First-principles data

Q: What does RPBE give for NiP (Pbca) (compare: mixture)?
A: The RPBE equilibrium volume is 13.08 A^3/atom and the RPBE enthalpy of formation ΔHf at 0 K is -0.400 eV atom⁻¹.
In experiments on it, the volume is 12.72 Å³/atom (diffraction).

Task: estimate the RPBE result for NaCu6Rh9O18 (P31m) (compare: mixture).
Answer: RPBE equilibrium volume 13.03 A^3/atom, RPBE enthalpy of formation ΔHf at 0 K -0.582 eV atom⁻¹ and RPBE max. site moment 0.17 Bohr magnetons

Task: estimate the RPBE result for SnSO4 (Pnma) (compare: mixture).
Answer: RPBE equilibrium volume 19.06 A^3/atom and RPBE enthalpy of formation ΔHf at 0 K -1.227 eV atom⁻¹
Experimentally, SnSO4 (Pnma) has a volume of 13.87 Å³/atom (diffraction) and a formation enthalpy of -887 kJ/mol, or -1.532 eV/atom (298.15 K).

Q: What does RPBE give for Sc2Ni (Fd-3m) (compare: structure)?
A: The RPBE equilibrium volume is 19.17 A^3/atom and the RPBE enthalpy of formation ΔHf at 0 K is -0.346 eV atom⁻¹.

Task: estimate the RPBE result for TiW4C5 (P63/mmc) (compare: mixture).
Answer: RPBE equilibrium volume 10.51 A^3/atom and RPBE enthalpy of formation ΔHf at 0 K -0.253 eV atom⁻¹

Q: What does RPBE give for Mo6NiZn3N2 (P21) (compare: mixture)?
A: The RPBE equilibrium volume is 13.15 A^3/atom and the RPBE enthalpy of formation ΔHf at 0 K is -0.129 eV atom⁻¹.

Q: What does RPBE give for ScMg2 (P-3m1) (compare: mixture)?
A: The RPBE equilibrium volume is 24.62 A^3/atom, the RPBE enthalpy of formation ΔHf at 0 K is -0.003 eV atom⁻¹ and the RPBE max. site moment is 0.28 Bohr magnetons.

Task: estimate the RPBE result for Hf2GeSi3 (Pmmn) (compare: mixture).
Answer: RPBE equilibrium volume 17.17 A^3/atom and RPBE enthalpy of formation ΔHf at 0 K -0.494 eV atom⁻¹

Task: estimate the RPBE result for MgB2C2 (Cmce) (compare: elements).
Answer: RPBE equilibrium volume 9.86 A^3/atom and RPBE enthalpy of formation ΔHf at 0 K -0.134 eV atom⁻¹

Q: What does RPBE give for B20 CoSi (P213) (compare: mixture)?
A: The RPBE equilibrium volume is 11.08 A^3/atom and the RPBE enthalpy of formation ΔHf at 0 K is -0.549 eV atom⁻¹.
In experiments on it, the formation enthalpy is -100 kJ/mol (298 K).

Q: What does RPBE give for bixbyite-type Al2O3 (compare: structure)?
A: The RPBE equilibrium volume is 9.25 A^3/atom and the RPBE enthalpy of formation ΔHf at 0 K is -2.752 eV atom⁻¹.
Experiment gives Al2O3 (R-3c) a volume of 8.50 Å³/atom (diffraction). Experiment gives Al2O3 (corundum, R-3c) a formation enthalpy of -1675 kJ/mol (298 K).

Q: What does RPBE give for Sr16Hf15TeO48 (P1) (compare: mixture)?
A: The RPBE equilibrium volume is 14.41 A^3/atom and the RPBE enthalpy of formation ΔHf at 0 K is -3.045 eV atom⁻¹.

Task: estimate the RPBE result for TaW2Pd (P4/nmm) (compare: mixture).
Answer: RPBE equilibrium volume 16.62 A^3/atom and RPBE enthalpy of formation ΔHf at 0 K -0.185 eV atom⁻¹

Task: estimate the RPBE result for Nb4WO13 (P1) (compare: mixture).
Answer: RPBE equilibrium volume 12.98 A^3/atom and RPBE enthalpy of formation ΔHf at 0 K -2.343 eV atom⁻¹

Q: What does RPBE give for TaBe2C2 (P-3m1) (compare: mixture)?
A: The RPBE equilibrium volume is 8.76 A^3/atom and the RPBE enthalpy of formation ΔHf at 0 K is -0.292 eV atom⁻¹.

Q: What does RPBE give for Ti2Ni-type Hf2Co (compare: mixture)?
A: The RPBE equilibrium volume is 18.61 A^3/atom and the RPBE enthalpy of formation ΔHf at 0 K is -0.265 eV atom⁻¹.